{"compound": "KLaSn2O6", "space_group": "P4/mmm", "method": "PBE+D3(BJ)", "remark": "doubtful: it includes the strain energy of another functional's geometry", "formation energy from the elements [eV atom⁻¹]": -2.22}
{"compound": "K4PtNiH4", "space_group": "P4/mmm", "method": "PBEsol", "formation energy from the elements [eV atom⁻¹]": -0.13}
{"compound": "TiWO5", "space_group": "I4mm", "method": "r2SCAN", "remark": "doubtful: it includes the strain energy of another functional's geometry", "formation energy from the elements [eV atom⁻¹]": -2.56}
{"compound": "In3Ga2Al3N8", "space_group": "P3m1", "method": "PET-MAD-S 1.6 (machine-learned potential)", "formation energy from the elements [eV atom⁻¹]": -0.73}
{"compound": "Pb2In2O5", "space_group": "Ima2", "method": "SevenNet-l3i5 (machine-learned potential)", "formation energy from the elements [eV atom⁻¹]": -1.27}
{"compound": "Nb3HfO8", "space_group": "C222", "method": "PBEsol", "formation energy from the elements [eV atom⁻¹]": -2.81}
{"compound": "La5AlO9", "space_group": "P3m1", "method": "AM05", "formation energy from the elements [eV atom⁻¹]": -3.19}
{"compound": "rhombohedral LaFeO3", "space_group": "R-3c", "system": "spins ferromagnetic", "method": "WC", "remark": "doubtful: it includes the strain energy of another functional's geometry", "formation energy from the elements [eV atom⁻¹]": -2.59, "measured": "LaFeO3 (Pnma): formation enthalpy -1374 kJ/mol, or -2.848 eV/atom (298 K)"}
{"compound": "GaInN2", "space_group": "Cm", "method": "PET-OMAD-S (machine-learned potential)", "formation energy from the elements [eV atom⁻¹]": -0.26}
{"compound": "TiTa", "space_group": "R-3m", "method": "LDA", "remark": "doubtful: it includes the strain energy of another functional's geometry", "formation energy from the elements [eV atom⁻¹]": 0.17}
{"compound": "NiCoSi4", "space_group": "R-3m", "method": "LDA", "formation energy from the elements [eV atom⁻¹]": -0.58}
{"compound": "BaPbHf2S6", "space_group": "P4/mmm", "method": "MACE-MPA-0 (machine-learned potential)", "formation energy from the elements [eV atom⁻¹]": -1.37}
{"compound": "Mo2CoNiSi8", "space_group": "P2/m", "method": "PBE", "formation energy from the elements [eV atom⁻¹]": -0.20}
{"compound": "Pb2NbSnO6", "space_group": "I4mm", "method": "LDA", "remark": "doubtful: it includes the strain energy of another functional's geometry", "formation energy from the elements [eV atom⁻¹]": -1.97}
{"compound": "In3GaPSb3", "space_group": "Pmm2", "method": "WC", "remark": "doubtful: it includes the strain energy of another functional's geometry", "formation energy from the elements [eV atom⁻¹]": -0.06}
{"compound": "ZrSiC2", "space_group": "P3m1", "system": "P3m1 order with 12% unlike pairs", "method": "PBEsol", "formation energy from the elements [eV atom⁻¹]": -0.07}
{"compound": "Ge2HfTiO6", "space_group": "I4mm", "method": "PBEsol", "formation energy from the elements [eV atom⁻¹]": -2.33}
{"compound": "Na2PtSi2", "space_group": "P-3m1", "method": "PET-MAD-S 1.6 (machine-learned potential)", "formation energy from the elements [eV atom⁻¹]": 0.04}
{"compound": "SnGe3", "space_group": "P3m1", "method": "r2SCAN", "formation energy from the elements [eV atom⁻¹]": 0.07}
{"compound": "ZrPtS4", "space_group": "P2/c", "method": "PBE+D3(BJ)", "formation energy from the elements [eV atom⁻¹]": -0.98}
{"compound": "SnWO5", "space_group": "I4mm", "method": "r2SCAN", "formation energy from the elements [eV atom⁻¹]": -1.86}
{"compound": "In4Se3S", "space_group": "P3m1", "method": "LDA", "formation energy from the elements [eV atom⁻¹]": -0.54}
{"compound": "chalcopyrite AgAlS2", "space_group": "I-42d", "method": "WC", "formation energy from the elements [eV atom⁻¹]": -0.77}
{"compound": "Sr2NiAsO6", "space_group": "Fm-3m", "method": "PBE+U", "formation energy from the elements [eV atom⁻¹]": -2.23}